Simulation summary

Formula, Symmetry, System, experiment, Method, Remark, Result
ZnGa₂SnN₄ (zinc gallium tin nitride), I-4, "neutral Zn-on-Sn antisite defect (Zn_Sn), supercell size: 40 atoms", -, LDA, "doubtful: a missing or small moment may come from starting with too little spin, or none", theoretical widest gap near the Fermi level 0.942 eV
Sr₂AlBiO₆ (strontium aluminum bismuth oxide), P2₁/c, "Ge atom occupying an Al lattice site (Ge_Al), 1 in every 4 substituted", -, r²SCAN+D3(BJ)-ATM, -, theoretical widest gap near the Fermi level 2.276 eV; theoretical gap between filled and empty levels 0.000 eV
Y₂VO₅ (yttrium vanadium oxide), C2/c, -, -, r²SCAN+D3(BJ), doubtful, theoretical widest gap near the Fermi level 2.691 eV
ordered Cd₀.₂₅Hg₀.₅Zn₀.₂₅S, R3m, "neutral S-site vacancy (V_S) (next to 3 Cd and 1 Hg), supercell size: 32 atoms", -, r²SCANh, -, theoretical widest gap near the Fermi level 1.594 eV; theoretical gap between filled and empty levels 1.594 eV
Ge4SeTe3, Pmc21, -, -, r²SCAN, -, theoretical widest gap near the Fermi level 0.516 eV; theoretical gap between filled and empty levels 0.516 eV
Cd₃Hg₃S₄Se₂, P3m1, "neutral Se-site vacancy (V_Se) (next to 4 Hg), supercell size: 36 atoms", -, r²SCANh, doubtful, theoretical widest gap near the Fermi level 1.388 eV
Mn₂InTaO₆ (manganese indium tantalum oxide), R3, "neutral Ta-on-In antisite defect (Ta_In), supercell size: 40 atoms", -, r²SCAN+rVV10, "doubtful: the moment doesn't fit the electron count, so bands are partly filled on this k-mesh", theoretical widest gap near the Fermi level 1.427 eV; theoretical gap between filled and empty levels 0.000 eV
Sr₃SiO, Pnma, "Ge atom occupying a Si lattice site (Ge_Si), 1 in every 8 substituted", "undoped Sr3SiO (Pnma): band gap 0.84 eV (powder, diffuse reflectance)", r²SCAN+rVV10, -, theoretical widest gap near the Fermi level 0.583 eV; theoretical gap between filled and empty levels 0.583 eV
α-V₂O₅, Pmmn, "Sb atom occupying a vanadium lattice site (Sb_V), 1 in every 8 substituted", undoped V2O5 (orthorhombic layered (Pmmn)): optical gap 2.38 eV (optical reflectance), r²SCAN+rVV10, -, theoretical widest gap near the Fermi level 1.393 eV; theoretical gap between filled and empty levels 1.393 eV
CsRb₂Au₃As₂ (cesium rubidium gold arsenide), R-3m, "neutral As-site vacancy (V_As), supercell size: 32 atoms", -, DD-RSH-CAM, doubtful, theoretical widest gap near the Fermi level 1.318 eV; net spin moment of the cell 1 μB
Na₂ZrF₆ (sodium zirconium fluoride), P-31m, "neutral Zr-on-Na antisite defect (Zr_Na), supercell size: 27 atoms", -, HSE06, -, theoretical widest gap near the Fermi level 6.587 eV; theoretical gap between filled and empty levels 0.000 eV; net spin moment of the cell 3 μB; largest spin moment on one atom 0.746 μB
CaTiO₃ (calcium titanium oxide), Imma, "neutral Ti-site vacancy (V_Ti), supercell size: 40 atoms", "undoped CaTiO3 (perovskite, Pnma): band gap 3.5 eV (approximate)", DD-r²SCANH, -, theoretical widest gap near the Fermi level 1.592 eV; theoretical gap between filled and empty levels 0.000 eV; net spin moment of the cell 4 μB; largest spin moment on one atom 0.796 μB
ordered Cd₀.₂₅Zn₀.₇₅S₀.₅Te₀.₅, P3m1, "neutral Cd-site vacancy (V_Cd), supercell size: 32 atoms", -, HLE16, -, theoretical widest gap near the Fermi level 2.108 eV; theoretical gap between filled and empty levels 0.000 eV
HP2-SiS2, P21/c, -, -, DD-r²SCANH, -, theoretical widest gap near the Fermi level 4.293 eV; theoretical gap between filled and empty levels 4.293 eV
Mg₂Ag₄Ga₂OF₁₃, P1, near pair, -, HSE06, -, theoretical widest gap near the Fermi level 1.513 eV; theoretical gap between filled and empty levels 1.379 eV; net spin moment of the cell 2 μB; largest spin moment on one atom 0.623 μB
BeP₂ (beryllium phosphide), C2/c, -, -, GW (G₀W₀@r²SCAN), -, theoretical widest gap near the Fermi level 1.558 eV; theoretical gap between filled and empty levels 1.558 eV